DFT results

| Crystal | Space group | System | Theory | Remark | Result | experiment |
|---|---|---|---|---|---|---|
| Th₂P₂SeS | No. 11 | superlattice with a 2 + 2 repeat | DFT-PBEsol | doubtful: the cells may differ in a second way, such as a distortion that only some of them made, so their differences needn't come from the stated change | DOS within ~0.4 eV of EF 0.297 states/eV per atom | - |
| Sn₄Cu₂AuPd | No. 10 | superlattice with a 1 + 1 repeat | DFT-PBEsol | - | DOS within ~0.4 eV of EF 0.361 states/eV per atom | - |
| Ta₂CN | No. 189 | superlattice with a 1 + 1 repeat | DFT (r2SCAN) | - | DOS within ~0.4 eV of EF 0.311 states/eV per atom | - |
| VTiSi₂ | No. 71 | - | DFT (r2SCAN) | - | DOS within ~0.4 eV of EF 0.579 states/eV per atom | - |
| HfZrW2N4 | P-3m1 | 2 + 2 superlattice | DFT-PBE | - | DOS within ~0.4 eV of EF 0.311 states/eV per atom | - |
| MnFeCoNi2 | Pm | 1 + 1 superlattice | DFT (r2SCAN) | - | DOS within ~0.4 eV of EF 0.782 states/eV per atom; degree of spin polarisation around EF -59.87 %; maximum local spin moment 3.515 μ_B | - |
| Si6GeCSn4 | Pm | 1 + 1 superlattice | revPBE | - | DOS within ~0.4 eV of EF 0.196 states/eV per atom | - |
| AlGa₂BN₂As₂ | No. 7 | superlattice with a 2 + 2 repeat | DFT-PBEsol | - | DOS within ~0.4 eV of EF 0.073 states/eV per atom | - |
| TaVN2 | Imm2 | - | DFT-PBE | - | DOS within ~0.4 eV of EF 0.142 states/eV per atom | - |
| Ga₂InAlN₂As₂ | No. 6 | superlattice with a 1 + 1 repeat | PBE+D3+SOC | - | DOS within ~0.4 eV of EF 0.120 states/eV per atom | - |
| cubic TiLaO₃ | No. 221 | - | DFT-PBE | - | DOS within ~0.4 eV of EF 0.395 states/eV per atom | - |
| AgCu2In | P4/mmm | - | DFT (r2SCAN) | - | DOS within ~0.4 eV of EF 0.263 states/eV per atom | - |
| SnSiGe₂ | No. 115 | - | DFT-PBE | - | DOS within ~0.4 eV of EF 0.061 states/eV per atom | - |
| Sn₅PbLaCa | No. 25 | superlattice with a 3 + 3 repeat | DFT (r2SCAN) | - | DOS within ~0.4 eV of EF 0.471 states/eV per atom | - |
| Mg3Sn3S4Se2 | P2/m | 1 + 1 superlattice | DFT (r2SCAN) | - | DOS within ~0.4 eV of EF 0.049 states/eV per atom | - |
| Ni₂PAs | No. 187 | - | DFT-PBEsol | - | DOS within ~0.4 eV of EF 0.525 states/eV per atom | - |
| ZnFeSb₂ | No. 164 | - | DFT-PBEsol | - | DOS within ~0.4 eV of EF 0.804 states/eV per atom; degree of spin polarisation around EF -45.13 %; maximum local spin moment 0.980 μ_B | - |
| Eu₂STe | No. 123 | - | DFT-PBEsol | - | DOS within ~0.4 eV of EF 0.929 states/eV per atom; degree of spin polarisation around EF 81.10 %; maximum local spin moment 6.582 μ_B | - |
| Nb₂AsP | No. 44 | - | DFT (r2SCAN) | - | DOS within ~0.4 eV of EF 0.260 states/eV per atom | - |
| Pd2Cu2InSnBi2 | P3m1 | 1 + 1 superlattice | optB88-vdW | - | DOS within ~0.4 eV of EF 0.414 states/eV per atom | - |
| PdNiGe₂ | No. 11 | superlattice with a 1 + 1 repeat | DFT-PBE | - | DOS within ~0.4 eV of EF 0.338 states/eV per atom | - |
| Co₂RhRu | No. 156 | - | SCAN | - | DOS within ~0.4 eV of EF 0.967 states/eV per atom; degree of spin polarisation around EF -17.84 %; maximum local spin moment 1.936 μ_B | - |
| NiCrAs | No. 25 | - | DFT-PBE | - | DOS within ~0.4 eV of EF 0.880 states/eV per atom; degree of spin polarisation around EF 5.15 %; maximum local spin moment 2.373 μ_B | NiCrAs (P-62m): ordered moment = 1.25 μB (powder, for Cr, neutron diffraction) |
| MoTaSe₂S₂ | No. 156 | superlattice with a 4 + 4 repeat | DFT (LDA) | - | DOS within ~0.4 eV of EF 0.365 states/eV per atom | - |